DFT results

crystal  symmetry  system  measured  theory  remark  result
RbP3  I4/mcm  -  -  GGA-PBEsol  doubtful  mean electronic relative permittivity 5.832; long-wavelength refractive index (mean over directions) 2.415
Ti6In2N  Fm-3m  -  -  PET-OMAD-S (machine-learned potential)  -  lowest optical phonon at the zone centre (negative if imaginary) 103.1 cm⁻¹
NaO3  P21  -  NaO3 (Imm2): volume = 13.33 Å³/atom (diffraction)  r2SCAN+rVV10  -  volume 12.5 Å³ per atom
AgBO2  I-42d  -  -  GGA-PBEsol  -  elastic constant C33 271.1 GPa; elastic constant C44 95.02 GPa; Poisson's ratio (Hill average) 0.323; longitudinal speed of sound in a polycrystal 6.848 km/s; transverse speed of sound in a polycrystal 3.504 km/s; elastic Debye temperature 559.6 K
Zn3CoN  P4/mmm  +2% uniaxial strain along [001], other dimensions held  -  DFT-LDA  -  density of states within about 0.2 eV of the Fermi level 0.443 states/eV per atom; spin polarisation near the Fermi level -8.36 %; largest spin moment on one atom 0.537 μB
L12 Pt3Ge  Pm-3m  -  -  HSE  -  volume 15.1 Å³ per atom
RbSnAs  R3m  -  -  HSE12  -  volume 33.6 Å³ per atom
ZrTiAg2Cu2In2  P-4m2  on the lattice of ZrTiPd2Cu2In2  -  HSE03+SOC  -  density of states within about 0.2 eV of the Fermi level 0.410 states/eV per atom
Ba3PbZr2O9  P-3m1  -  -  vdW-DF3-opt2  -  volume 15.2 Å³ per atom
GaAl3As3Bi  Pmm2  -  -  DFT-LDA  -  calculated band gap 0.30 eV
CoCu2  C2/m  -  -  PBEsol+DMFT  -  largest lasting moment of a d shell in the paramagnet 1.123 μB; largest instantaneous moment of a d shell 1.656 μB; mass enhancement of the quasiparticles 3.354
pyrite-type ZnO2  -  -3% biaxial strain in the (001) plane  -  AM05  -  calculated smallest direct gap 2.358 eV
Ca2InGaP2  P4mm  at 3 GPa  -  r²SCAN  -  lattice constant a 4.010 Å; lattice constant c 8.629 Å; density 3.909 g/cm³; mean distance to the nearest neighbour 2.505 Å; mean distance from the P site to its first shell of neighbours 2.694 Å
SnSi3O8  Cmmm  on the lattice of GeSi3O8  -  vdW-DF2  -  calculated band gap 3.65 eV
dhcp Pd  P63/mmc  +1.6% uniaxial strain along [11-20]  unstrained Pd (Fm-3m): volume = 14.71 Å³/atom (diffraction)  vdW-DF-cx  -  volume 14.7 Å³ per atom
MnZn3Te4  P-42m  +1.6% biaxial strain in the (110) plane, other dimensions held  -  DFT-LDA  -  largest spin moment on one atom 4.685 μB
Ti2RhAl3  P3m1  -  -  GGA-PBEsol  -  resistivity at 300 K 44.7 μΩ cm
CsRbLa2O4  P-6m2  -  -  HSE06+BSE  -  refractive index at 589 nm with excitons 2.065
NiAs-type NbS  P63/mmc  -1% uniaxial strain along [1-100]  unstrained NbS (P63/mmc): volume = 15.42 Å³/atom (diffraction)  DFT-LDA  -  volume 14.9 Å³ per atom
LaYCo  Immm  +1.6% uniaxial strain along [100]  -  r2SCAN+rVV10  -  density of states within about 0.2 eV of the Fermi level 0.845 states/eV per atom; energy relative to the unstrained cell 1.543 meV/atom; uniaxial stress, positive in tension 1.130 GPa
La3Au3SbAs2H3  R3  -  -  mBJ  -  hole mass (harmonic mean over directions) 0.282 m_e
Mg4SeTe3  Cmmm  -  -  HSE  -  calculated band gap 0.91 eV
BaAs2O4  R-3m  -  -  HSE06+D3  -  calculated band gap 3.32 eV
Ga3AlAs2Sb2  Pmm2  -  -  GGA-PBEsol  -  elastic Debye temperature 287.6 K
AgInSe2O8  C2/m  -  -  MACE-MPA-0 (machine-learned potential)  -  shear modulus (Hill average) 15.60 GPa; Young's modulus (Hill average) 40.82 GPa; Poisson's ratio (Hill average) 0.309; longitudinal speed of sound in a polycrystal 3.605 km/s; transverse speed of sound in a polycrystal 1.896 km/s; elastic Debye temperature 249.3 K
Au2SiTe3  Cmc21  -  -  SCAN+rVV10  -  formation energy 0.01 eV per atom
GaAlWO6  P-31c  -  -  GGA-PBEsol  without LO-TO splitting  highest zone-center phonon frequency 814 cm⁻¹
As4O7  P-1  -  -  GGA-PBEsol  doubtful: two programs disagree under PBEsol  hole mass (harmonic mean over directions) 1.853 m_e
CoRuPd4Al6  I4/mmm  -  -  MACE-MPA-0 (machine-learned potential)  -  volume 13.8 Å³ per atom
WMo3S6Te2  P3m1  -  -  r2SCAN+rVV10  without LO-TO splitting  highest zone-center phonon frequency 459 cm⁻¹
TaCu  Pmmn  -  -  GGA-PBEsol  -  bulk modulus 193 GPa
CdZn3Se4  P-4m2  +1.5% biaxial strain in the (110) plane  -  DFT-LDA  -  energy relative to the unstrained cell 2.373 meV/atom; mean in-plane stress, positive in tension 1.074 GPa